Calculated properties

CaLaZnAl [F-43m, #216] / r2SCAN meta-GGA / absorption cross section per particle volume (C_abs/V) for a small sphere immersed in water, 400 to 700 nm 18 μm²/μm³ / absorption cross section per particle volume (C_abs/V) for a small sphere immersed in water, 700 to 1350 nm 6.7 μm²/μm³
K2CaThO4 [P2/m] / r2SCAN meta-GGA / shortest Th–O bond length 2.28 Å / shortest Ca–O bond length 2.42 Å / shortest K–O bond length 2.75 Å
defect pyrochlore CsFe2F6 [Pnma, #62] / r2SCAN+U / max. atomic-sphere spin moment ms 4.06 μ_B / mean spin splitting ⟨ΔEs⟩ of the filled bands (topmost 1 eV) 0.000 eV / avg. spin splitting (CBM to CBM + 1 eV) 0.001 eV / stabilization energy of the best altermagnetic state over the best competing magnetic state 0.1 meV per magnetic atom
Tl2PbUBr8 [P-1] / HSE06 hybrid DFT / magnitude of the largest U magnetic moment within atomic spheres 1.94 μ_B
Zn2Te2O7 [P1, #1] / r2SCAN meta-GGA / B/G 1.91 / P-wave velocity VP 4.51 km s⁻¹ / transverse sound velocity 2.50 km s⁻¹ / vm 2.79 km s⁻¹ / Debye temperature (ΘD) 349 K / minimal lattice thermal conductivity (k_min) 0.94 W/(m K)
SrMgAgZn [R3m, #160] / r2SCAN meta-GGA / shortest Mg–Ag bond length 2.74 Å / shortest Mg–Zn bond length 2.76 Å / shortest Sr–Ag bond length 3.16 Å
ZnAlON [Pmc21, #26] / HSE06 hybrid DFT / calculated smallest direct band-gap energy Eg,dir 3.88 eV / calculated band gap with SOC 3.44 eV
HoNi10Si2 [P4/nmm, #129] / r2SCAN meta-GGA / E_form -0.4 eV/atom
apatite-type Pb5(PO4)3I / r2SCAN meta-GGA / average volume per atom 16 Å³ per atom; vs observed: volume = 15.16 Å³/atom (diffraction)
BiTaO4 (bismuth orthotantalate) [C2/c, #15] / r2SCAN meta-GGA / energy separation ΔE to the next valence band 0.46 eV
C10H6O2S2 [P21/c, #14] / r2SCAN with spin–orbit coupling / spin-splitting energy ΔE (VB) 0.00 meV / valence-band spin-splitting coefficient α 0.00 eV Å / magnitude of the conduction-band spin splitting 0.00 meV / spin-splitting coefficient αCB 0.00 eV Å
C20H18O [P-1, #2] / r2SCAN+rVV10 / C 2p orbital occupancy per atom 2.8 / C 2p-band center vs. VBM (occupied states) -4.91 eV / H 1s orbital occupancy per atom 0.7 / H 1s-band center vs. VBM (occupied states) -5.58 eV / O 2p orbital occupancy per atom 4.6 / O 2p-band center vs. VBM (occupied states) -3.96 eV
Mg3ZnGa [C2/m, #12] / r2SCAN meta-GGA / density of states at the Fermi energy 0.30 per eV per atom
MnNi5S [P4/mmm, #123] / r2SCAN meta-GGA / average volume of manganese atoms by Bader partitioning 10.3 Å3 / average volume of nickel atoms by Bader partitioning 11.4 Å3 / average volume of sulfur atoms by Bader partitioning 13.4 Å3
WMoNiRu [Pmmm, #47] / r2SCAN meta-GGA / Fermi-level DOS including spin-orbit effects 0.62 per eV per atom
V2CrRu3 [Cmmm, #65] / r2SCAN meta-GGA / Cr quadrupolar coupling constant CQ (absolute value) 2.14 MHz / highest pure quadrupole resonance frequency of chromium 1.09 MHz
VFeNi6 [P4/mmm, #123] / r2SCAN meta-GGA / V 3d partial density of states at the Fermi level per eV per V atom 0.73 / Fe 3d partial density of states at the Fermi level per eV per Fe atom 0.34 / Ni 3d partial density of states at the Fermi level per eV per Ni atom 0.25
RhPdCuGe [F-43m, #216] / r2SCAN meta-GGA / reflectivity for light of wavelength 450 nm 41 % / reflectivity for light of wavelength 550 nm 53 % / reflectivity for light of wavelength 633 nm 50 % / reflectivity for light of wavelength 650 nm 50 %
CaEu2B10O19 [C2, #5] / r2SCAN meta-GGA / effective hole mass along a direction tilted 7° from the normal to the a–b plane 3.4 mₑ / effective hole mass along a direction 7° from the a axis 38 mₑ
Li3Y2AlS6 [C2/m, #12] / r2SCAN meta-GGA / electron DOS mass mde 0.98 mₑ / conduction band effective density of states Nc at 300 K 2.4e+19 cm⁻³ / energy separation to the next conduction band 0.74 eV / mh* 1.1 mₑ / effective hole mass for density of states calculations 3.3 mₑ / NV (300 K) 1.5e+20 cm⁻³
CsCuPaTe3 [Cmcm, #63] / r2SCAN+rVV10 / effective mass of electrons along the crystallographic a axis 3.8 mₑ / electron m* (∥ c) 11 mₑ / electron effective mass me* along the b direction 18 mₑ
Sr2ZnIrO6 [I4/m] / r2SCAN meta-GGA / valence-band hole effective mass within the ab plane 1.9 mₑ / hole effective mass along [001] 2.6 mₑ
CsBa2NpI8 [P2/m, #10] / r2SCAN+U / magnetic moment 0.3 μB/atom
MgIn [R-3m] / r2SCAN meta-GGA / Im ε_inter at ħω = 3 eV 7.5 / Im ε_inter at ħω = 5 eV 1.3